Computed values

hexagonal MgZnSe2 in P63mc, #186 by MACE-MPA-0+D3(BJ) (machine-learned potential) => K0 56 GPa
trigonal YGdO3 in P3m1, #156 by HSE03 => magnetization M 1.40 μB/atom
α-germanium telluride by DFT-PBEsol => lowest Γ-point phonon frequency excluding acoustic modes (imaginary reported as negative) 73.20 cm^-1
hexagonal WMo3N4 in P-6m2, #187 by r2SCAN+rVV10 (remark: doubtful: it includes the strain energy of another functional's geometry) => ΔEf -0.57 eV per atom
orthorhombic B3Al3P5As in Pmm2, #25 by DFT (r2SCAN) (remark: doubtful) => electron effective mass 0.42 m₀
V6AlSiC4 in P-6m2 by DFT-PBEsol => ΔEf -0.60 eV per atom
gamma-Ca3P2O8 by DFT (r2SCAN) (remark: doubtful: it includes the strain energy of another functional's geometry) => ΔEf -3.17 eV per atom; vs measured: Ca3P2O8 (phase not stated): formation enthalpy -4116 kJ/mol (298 K)
wurtzite BeO in P63mc by PBEsol+D3(BJ) => average volume per atom 6.8 Å^3/atom; vs measured: volume 6.90 Å³/atom (diffraction)